First-principles data

formula & symmetry & method & remark & result & measured \\
\hline
CdFeO2 & C2/m & r2SCAN+U & - & largest atomic moment 3.42 μB; magnetisation 0.00 T; size of the spin polarisation at Fermi level 0.0 %; lead of parallel spins over the best other order -5 meV per magnetic atom & - \\
cubic FeK$_2$IO$_6$ & No. 225 & DFT (PBE) & - & volume 12.6 Å³/atom & - \\
antiperovskite InSc$_3$C & - & r2SCAN+rVV10 & - & volume 18.6 Å³/atom & - \\
NaV(SO4)2 & C2/m & r2SCAN+U & - & bulk modulus 44 GPa & - \\
orthorhombic TiPb$_2$O$_4$ & No. 44 & vdW-DF-cx & - & density 8.71 g/cm³; energy above competing phases 49 meV/atom & - \\
cubic PdGd & No. 221 & r2SCAN meta-GGA & - & theoretical band gap 0.00 eV & - \\
RbCuZrS3 & Cmcm & HSE06 hybrid DFT & - & theoretical least direct gap 1.50 eV & band gap 1.44 eV (diffuse reflectance) \\
tetragonal Bi$_3$Hg$_4$Cs & No. 123 & DFT (PBE) & metallic, and in good metals electrons carry most of the heat & Debye mean of the sound speeds 0.95 km/s; highest sound speed in any direction 2.14 km/s; lowest sound speed in any direction 0.47 km/s; acoustic impedance of a polycrystal 18.3 MRayl; least lattice thermal conductivity at 300 K by Cahill's model 0.19 W/(m K) & - \\